DFT (PBEsol) predicts that antiperovskite Ca3PbO (space group Pm-3m) (+1% uniaxial strain along [110]) (remark: without LO-TO splitting) has a highest zone-center phonon frequency of 289 cm-1. MACE-MPA-0 (machine-learned potential) gives ZrHfN (space group Pmn21) (remark: without LO-TO splitting) a highest zone-center phonon frequency of 463 cm-1. PET-MAD-S 1.6 (machine-learned potential) gives rocksalt rubidium fluoride (-2% biaxial strain in the (110) plane) (remark: without LO-TO splitting) a highest zone-center phonon frequency of 191 cm-1. In the lab, unstrained RbF (Fm-3m) shows a highest zone-centre phonon of 156 cm⁻¹ (far-infrared reflection). DFT-LDA gives stannite Cu2HgSiTe4 (-3.6% biaxial strain in the (001) plane) (remark: without LO-TO splitting) a highest zone-center phonon frequency of 372 cm-1. DFT (PBE) predicts that MoSiC2 (space group P-4m2) (remark: without LO-TO splitting) has a highest zone-center phonon frequency of 702 cm-1. DFT (PBE) gives zinc-blende AlP (space group F-43m) (+1.5% uniaxial strain along [001]) (remark: without LO-TO splitting) a highest zone-center phonon frequency of 425 cm-1. Measurements on unstrained AlP (zincblende, F-43m) find a zone-centre TO phonon of 54.5 meV. MACE-MPA-0 (machine-learned potential) predicts that HgInAlTe4 (space group I-4) (remark: without LO-TO splitting) has a highest zone-center phonon frequency of 287 cm-1. DFT (PBEsol) gives HgZn2SeTe2 (space group P3m1) (+4.5% biaxial strain in the (10-10) plane, other dimensions held) (remark: without LO-TO splitting) a highest zone-center phonon frequency of 183 cm-1.